Calculated properties

- manganese lead germanide (Mn₃PbGe₂) in P6/mmm: HSE06 computed E_g 0.0 eV
- lanthanum nickel oxide (LaNiO₃) in Pm3̄m: HSE06 computed E_g 0.0 eV; vs expt.: LaNiO3 (R-3c): band gap = 0 eV (a metal, no gap)
- Cu2STe in R3m, at 4.5 GPa: HSE06 computed E_g 0.0 eV
- mercury sulfide (HgS) in P3m1: HSE06 computed E_g 0.4 eV; vs expt.: HgS (hexagonal, P3121): band gap = 2.0 eV (300 K)
- delafossite PdCoO2 in R-3m, +1.5% shear strain between [1-100] and [0001]: r2SCAN-L computed E_g 0.0 eV; vs expt.: unstrained PdCoO2 (R-3m): band gap = 0 eV (a metal, no gap)
- calcium titanium lead oxide (CaTiPb₂O₆) in F4̄3m, constrained to the CaZrPb₂O₆ lattice: HSEsol+SOC computed E_g 2.7 eV
- C4H6N4O3S2 in P-1, -1% biaxial strain in the (100) plane: r2SCAN+D3(BJ) computed E_g 3.6 eV
- ScGaAlN3 in P3m1, +5.4% shear strain between [0001] and [11-20]: HSE06 computed E_g 2.4 eV
- Nb2CoCu in I4/mmm, +3% uniaxial strain along [110]: r²SCAN computed E_g 0.0 eV
- MnN₂Se₂ in P3̄m1: HSE06 computed E_g 0.0 eV
- Al₂CoIr₂ReTi₂ in P4̄m2: HSE06 computed E_g 0.0 eV
- barium zirconium titanium nitride (Ba₂ZrTiN₄) in P4mm: M05-2X computed E_g 4.9 eV